Simulation summary

[PBEsol] defect chalcopyrite HgAl2S4: mean atomic volume = 22.1 Å³/atom; vs lab value: volume = 22.07 Å³/atom (diffraction)
[PBEsol] L12 ScGa3 (Pm-3m), -0.75% biaxial strain in the (111) plane (remark: without LO-TO splitting): top zone-centre optical mode = 262 cm^-1
[PBEsol] AlBN2 (#115): compression modulus = 269 GPa
[PBEsol] γ-TiCu (P4/nmm): product of resistivity and electron mean free path in the ab plane = 9.414 10⁻¹⁶ Ω m², ρλ along the c-axis = 13.83 10⁻¹⁶ Ω m²
[PBEsol] GaBP2 (#115): theoretical density = 3.823 g/cm3, average nearest-neighbor distance ⟨d_NN⟩ = 2.103 Å, a-axis length = 3.473 Å, length of lattice vector c = 5.130 Å, average P-site bond length (4 nearest neighbors) = 2.165 Å
[PBEsol] Li2CuSb (lithium copper antimonide) (#216): calculated energy band gap = 0.46 eV
[LDA] GaAlSb2 (P-4m2), -1.2% biaxial strain in the (001) plane: CBM effective mass = 0.11 mₑ
[PBEsol] ZnTe (zinc telluride) (#216), +3% (001) biaxial strain, out-of-plane dimension fixed: average nearest-neighbor distance ⟨d_NN⟩ = 2.679 Å, shortest Te–neighbor distance in the first coordination shell = 2.679 Å, maximum first-shell bond length around tellurium = 2.679 Å